First-principles data

Ru3Ag (P4/mmm, tetragonal) was studied in MACE-MPA-0 (machine-learned potential), where its volume per atom equals 14.8 A^3/atom. Within PET-OMAD-S (machine-learned potential), HfAu2Ga (Fm-3m, cubic) is found to have a volume per atom of 17.5 A^3/atom. InN (F-43m) was studied in DFT (r2SCAN), where its volume per atom equals 15.7 A^3/atom. In the lab, InN (P63mc) shows a volume of 15.39 Å³/atom (diffraction). Within DFT-PBEsol, Ta3VC4 (Cmmm) is found to have a volume per atom of 10.5 A^3/atom.